[SCAN+rVV10] In2Ga3As4Bi (space group I-4m2, tetragonal): average volume per atom = 26.3 Å³ per atom
[MACE-MPA-0 (machine-learned potential)] Ga2SeTe2 (space group Imm2, orthorhombic), biaxial ε∥ = +3%, (001) plane: average volume per atom = 31.5 Å³ per atom
[SevenNet-0+D3(BJ) (machine-learned potential)] Al3NP2 (space group Imm2, orthorhombic), at a pressure of 5 GPa (remark: doubtful: it relaxed to a cell whose proportions differ from the given one's by over 8%): average volume per atom = 15.5 Å³ per atom
[PBEsol] Cu2HgSnSe2Te2 (space group Fmm2, orthorhombic), under uniaxial strain of +1% in the [010] direction: average volume per atom = 26.8 Å³ per atom
[PBEsol] RbAu (space group Fm-3m): average volume per atom = 40.5 Å³ per atom [observed: RbAu (Pm-3m): volume = 34.64 Å³/atom (diffraction)]
[HSE06] HfPt2Ni (space group P4/mmm, tetragonal): average volume per atom = 15.0 Å³ per atom
[r2SCAN] RbNaLi2Te2 (space group P4mm, tetragonal): average volume per atom = 30.5 Å³ per atom
[GFN1-xTB (tight binding)] GaAl3P2As2 (space group Pmm2), at 4.5 GPa: average volume per atom = 20.6 Å³ per atom
[MACE-MPA-0 (machine-learned potential)] Ca2LaNbO6 (space group R3), +1% biaxial strain in the (0001) plane: average volume per atom = 15.0 Å³ per atom
[SevenNet-l3i5+D3(BJ) (machine-learned potential)] Ta2O5 (space group Pmmn), +4.5% biaxial strain in the (001) plane: average volume per atom = 15.2 Å³ per atom [observed: unstrained Ta2O5 (Pmmm): volume = 12.73 Å³/atom (diffraction)]
[HSE06+D3(BJ)] Zn3GaAlS6 (space group R3m, rhombohedral): average volume per atom = 18.8 Å³ per atom
[HSE06] NiB4 (space group R-3m, rhombohedral), biaxial ε∥ = -2%, (0001) plane: average volume per atom = 7.0 Å³ per atom
[r2SCAN+rVV10] Rb2ZnGeSe4 (space group I-42m, tetragonal), biaxial ε∥ = -2%, (100) plane: average volume per atom = 26.8 Å³ per atom
[HSE06] YTeF (space group Cmcm, orthorhombic): average volume per atom = 24.9 Å³ per atom
[r2SCAN] CaLaCeZn (space group I4/mmm, tetragonal) (remark: doubtful): average volume per atom = 33.0 Å³ per atom
[r2SCAN] Ba2BiNbO6 (space group C2/m, monoclinic), under uniaxial strain of +0.8% in the [001] direction: average volume per atom = 15.8 Å³ per atom